{"compound": "CMo2", "space_group": "P-3m1", "system": "+0.75% equibiaxial strain in (10-10)", "method": "DFT-PBEsol", "calculated bandgap energy [eV]": 0.00, "experiment": "unstrained CMo2 (phase not stated): band gap = 0 eV (a metal, no gap)"}
{"compound": "RbLiZnS2", "space_group": "C2/c", "method": "DFT-r2SCAN", "formation energy per atom [eV per atom]": -1.31}
{"compound": "L12-ordered Fe3Pt", "method": "DFT-r2SCAN", "remark": "without LO-TO splitting", "highest Γ-point phonon frequency [cm-1]": 276}
{"compound": "orthorhombic InS", "method": "DFT-HSE06", "calculated smallest direct gap [eV]": 2.344, "experiment": "smallest direct gap = 2.45 eV (single crystal, 290 K, electroreflectance)"}
{"compound": "YAgTe2", "space_group": "P-421m", "method": "DD-r2SCANH", "calculated smallest direct gap [eV]": 1.673}
{"compound": "Ag2B2SeTe3", "space_group": "C2", "method": "r2SCAN0", "calculated smallest direct gap [eV]": 2.599}
{"compound": "RhAsSe", "space_group": "P213", "system": "+1.5% equibiaxial strain in (111)", "method": "MN12-SX", "calculated smallest direct gap [eV]": 2.216}
{"compound": "Ba3Sn2O7", "space_group": "Cmmm", "system": "-1% equibiaxial strain in (001)", "method": "MACE-MPA-0+D3(BJ) (machine-learned potential)", "cell volume per atom [Å³ per atom]": 15.5}
{"compound": "ZnTe", "space_group": "P42/mnm", "method": "PBEsol0", "calculated smallest direct gap [eV]": 3.012, "experiment": "ZnTe (F-43m): band gap = 2.3 eV (bulk)"}
{"compound": "Li2AlGaS3Se", "space_group": "P1", "method": "DFT-PBEsol", "orientationally averaged electronic relative permittivity εr,∞": 4.943, "polarization-averaged long-wavelength refractive index": 2.223}
{"compound": "Sc3FeO", "space_group": "Pm-3m", "system": "-1.5% equibiaxial strain in (111)", "method": "r2SCAN+rVV10", "D(E) averaged from about 0.2 eV below to about 0.2 eV above EF [states/eV per atom]": 0.900, "spin polarisation near the Fermi level [%]": 39.16, "largest atomic spin magnetic moment [Bohr magnetons]": 2.824, "E_strained − E_unstrained [meV atom⁻¹]": 5.033, "⟨σ∥⟩ (tension positive) [GPa]": -3.502}
{"compound": "Si", "space_group": "C2/m", "system": "+1.5% equibiaxial strain in (001)", "method": "DFT-PBEsol", "cell volume per atom [Å³ per atom]": 21.2, "experiment": "unstrained Si (Fd-3m): volume = 20.02 Å³/atom (298 K, diffraction)"}